{"formula": "Cl3EuRb", "sg": "Pm-3m, No. 221", "xc": "r2SCAN+rVV10", "total magnetic moment per atom [μ_B/atom]": 1.40}
{"formula": "LiLuO2", "sg": "Pnma, No. 62", "xc": "DFT (r2SCAN)", "high-frequency dielectric constant": 3.60, "min. optical phonon freq. [cm^-1]": 58, "highest zone-centre vibrational frequency including the LO shift [cm^-1]": 708, "frequency of Li vibrating in phase with its periodic images [cm^-1]": 438}
{"formula": "Br2F2NaSb", "sg": "C2/c, No. 15", "xc": "DD-r2SCANH with spin-orbit coupling", "Eg^dir − Eg (DD-r2SCANH) [eV]": 0.06}
{"formula": "α-P4Ru", "xc": "DFT (r2SCAN)", "maximum eigenvalue of the hole effective-mass tensor [m0]": 0.87, "splitting between the top two valence bands at the VBM [eV]": 0.08, "smallest splitting between the lowest and next conduction bands near the conduction band minimum [eV]": 0.35, "smallest energy separation to the next band among states near the valence band maximum [eV]": 0.00, "larger of the average electron and hole effective masses [m0]": 0.76}
{"formula": "tetradymite-type Bi2Te2Se", "sg": "R-3m", "xc": "hybrid DFT (HSE06)", "computed smallest direct gap [eV]": 0.71, "measured": "band gap = 0.26 eV (tetradymite, rhombohedral, powder, 300 K, diffuse reflectance FT-IR)"}
{"formula": "BeCN2", "sg": "Cmc2_1, No. 36", "xc": "r2SCAN, of the electrons alone", "refractive index (RI)": 2.249, "birefringence Δn": 0.756}
{"formula": "AuBiO3", "sg": "Pnma, No. 62", "xc": "DFT (r2SCAN)", "computed bandgap energy [eV]": 1.45}
{"formula": "B2HLiO4", "sg": "P1, No. 1", "xc": "DFT (r2SCAN)", "formation energy from the elements [eV/atom]": -2.25}